Simulation summary

1. ScNi2Au in P4/mmm: r2SCAN cell parameter a 3.922 Å, c-axis lattice parameter 3.662 Å
2. Nb3N in Pnma: r2SCAN cell parameter a 5.518 Å, lattice constant b 8.016 Å, c-axis lattice parameter 5.470 Å, density ρ 8.036 g/cm^3, mean nearest-neighbour distance 2.138 Å, minimum atomic pair distance r_min 2.128 Å
3. Cd3Zn2S3Te2 in Cm: r2SCAN cell parameter a 7.296 Å, lattice constant b 4.211 Å, c-axis lattice parameter 17.49 Å
4. La2STe2 in Cmc21, Se_Te defect (10-fold site), 1 in 12: HSE06 cell parameter a 4.530 Å, lattice constant b 17.82 Å, c-axis lattice parameter 8.170 Å, mean distance between the dopant and its 10 nearest neighbours 3.445 Å, volumetric strain based on volume per atom -1.120 %
5. ferroelectric LiNbO3 in R3c, Rh substituting for Nb, 1 in 8: r2SCAN cell parameter a 5.121 Å, c-axis lattice parameter 13.81 Å, mean distance between the dopant and its 6 nearest neighbours 1.967 Å, volumetric strain based on volume per atom -1.153 %
6. NbMo7 in P4/mmm, Ti substituting for Mo (site 1 of 4), 1 in 28: r2SCAN cell parameter a 4.477 Å, c-axis lattice parameter 6.334 Å, mean distance between the dopant and its 8 nearest neighbours 2.749 Å, volumetric strain based on volume per atom -0.064 %
7. Ga2Al3BAs6 in Pm, Pb_Ga defect (site 2 of 2), 1 in 4: r2SCAN cell parameter a 6.860 Å, lattice constant b 3.963 Å, c-axis lattice parameter 9.720 Å, mean distance between the dopant and its 4 nearest neighbours 2.691 Å, volumetric strain based on volume per atom 3.677 %
8. YRh4Ga6 in P-6m2, Pd_Rh defect (9-fold site), 1 in 12: r2SCAN cell parameter a 7.361 Å, c-axis lattice parameter 3.788 Å, mean distance between the dopant and its 9 nearest neighbours 2.636 Å, volumetric strain based on volume per atom 0.257 %
9. ZrPdIn5 in P4/mmm, Ni_Pd defect, 1 in 4: r2SCAN cell parameter a 4.583 Å, c-axis lattice parameter 7.290 Å, mean distance between the dopant and its 8 nearest neighbours 2.685 Å, volumetric strain based on volume per atom -1.338 %
10. Hf3Te2 in I4/mmm, In_Hf defect (10-fold site), 1 in 15: r2SCAN+rVV10 cell parameter a 3.667 Å, c-axis lattice parameter 18.27 Å, mean distance between the dopant and its 10 nearest neighbours 3.117 Å, volumetric strain based on volume per atom -0.939 %
11. AgIn3As2S2 in P-4m2, Se_As defect, 1 in 8: r2SCAN cell parameter a 4.249 Å, c-axis lattice parameter 11.90 Å, mean distance between the dopant and its 4 nearest neighbours 2.738 Å, volumetric strain based on volume per atom 1.221 %
12. potassium tetrafluorozincate in I4/mmm, O_F defect (6-fold site), 1 in 20: HSE06 cell parameter a 4.094 Å, c-axis lattice parameter 13.16 Å, mean distance between the dopant and its 2 nearest neighbours 2.018 Å, volumetric strain based on volume per atom 0.479 %
13. Ni7Zn in Fm-3m: PBEsol cell parameter a 6.975 Å
14. Ba4OBr6 in P63mc: HSE06 cell parameter a 10.39 Å, c-axis lattice parameter 8.010 Å [experiment: a = 10.301 Å (single crystal, 173 K, single-crystal X-ray diffraction)]
15. Ba6AgN in R-3: PBEsol cell parameter a 7.466 Å, c-axis lattice parameter 21.55 Å
16. MnS2, sheet: r2SCAN cell parameter a 3.365 Å, thickness between the outermost atoms 2.612 Å
17. CaMgS2 in Cmcm: HSE06 cell parameter a 4.074 Å, lattice constant b 15.86 Å, c-axis lattice parameter 5.521 Å, density ρ 2.393 g/cm^3, mean nearest-neighbour distance 2.525 Å, minimum atomic pair distance r_min 2.410 Å
18. chalcopyrite zinc tin arsenide, W_Zn defect, 25% W: r2SCAN cell parameter a 5.908 Å, c-axis lattice parameter 11.85 Å, mean distance between the dopant and its 4 nearest neighbours 2.412 Å, volumetric strain based on volume per atom 2.255 %
19. Pt3AgCu8 in Pmmm: r2SCAN cell parameter a 3.641 Å, lattice constant b 3.777 Å, c-axis lattice parameter 11.31 Å
20. Y2Mo2O7 in Fd-3m, Lu_Y defect, 1 in 8: r2SCAN cell parameter a 10.26 Å, mean distance between the dopant and its 8 nearest neighbours 2.382 Å, volumetric strain based on volume per atom -0.341 %
21. Ag3PSe4 in Pmn21, Cr_Ag defect (site 2 of 2), 1 in 12: r2SCAN cell parameter a 7.956 Å, lattice constant b 7.328 Å, c-axis lattice parameter 6.660 Å, mean distance between the dopant and its 6 nearest neighbours 2.804 Å, volumetric strain based on volume per atom -0.443 %
22. La2Ni2Ga in P4/mbm, Au_Ni defect, 1 in 12: r2SCAN cell parameter a 7.495 Å, c-axis lattice parameter 3.876 Å, mean distance between the dopant and its 9 nearest neighbours 3.049 Å, volumetric strain based on volume per atom 2.998 %
23. BaMnP2Se8 in P-3: r2SCAN cell parameter a 6.232 Å, c-axis lattice parameter 9.037 Å
24. vanadium in Im-3m, Sn_V defect, 1 in 32: r2SCAN cell parameter a 3.000 Å, mean distance between the dopant and its 8 nearest neighbours 2.731 Å, volumetric strain based on volume per atom 1.698 %
25. V2Ru in Cmcm: r2SCAN cell parameter a 2.965 Å, lattice constant b 12.67 Å, c-axis lattice parameter 4.232 Å, density ρ 8.480 g/cm^3, mean nearest-neighbour distance 2.558 Å, minimum atomic pair distance r_min 2.545 Å
26. pyrite-type GeN2, P_N defect, 1 in 16: r2SCAN cell parameter a 4.779 Å, mean nearest-neighbor distance dNN of the dopant site 1.639 Å, volumetric strain based on volume per atom 6.286 %
27. FeCoNi2 in P-3m1: r2SCAN cell parameter a 2.488 Å, c-axis lattice parameter 8.127 Å, density ρ 8.852 g/cm^3, mean nearest-neighbour distance 2.477 Å, minimum atomic pair distance r_min 2.473 Å
28. L21 NbCo2Al, Cu_Co defect, 12.5% Cu: r2SCAN cell parameter a 5.957 Å, mean distance between the dopant and its 8 nearest neighbours 2.593 Å, volumetric strain based on volume per atom 1.089 %
29. MnIr4Ga3 in I4/mmm, Mg_Mn defect, 1 in 4: r2SCAN cell parameter a 4.279 Å, c-axis lattice parameter 12.12 Å, mean distance between the dopant and its 8 nearest neighbours 2.654 Å, volumetric strain based on volume per atom 0.083 %
30. MnIr2Al4 in R-3m: r2SCAN cell parameter a 4.229 Å, c-axis lattice parameter 20.21 Å, density ρ 8.708 g/cm^3, mean nearest-neighbour distance 2.516 Å, minimum atomic pair distance r_min 2.479 Å
31. Pd3Au2Al in Cmmm, Zn_Pd defect (13-fold site), 16.7% Zn: r2SCAN cell parameter a 4.076 Å, lattice constant b 12.05 Å, c-axis lattice parameter 7.589 Å, mean distance between the dopant and its 13 nearest neighbours 2.872 Å, volumetric strain based on volume per atom 0.054 %
32. NiBiF5 in C2/c, S substituting for F (site 1 of 3), 1 in 20: HSE06 (remark: not the ground state) cell parameter a 9.251 Å, lattice constant b 6.667 Å, c-axis lattice parameter 8.026 Å, mean distance between the dopant and its 2 nearest neighbours 2.313 Å, volumetric strain based on volume per atom 3.901 %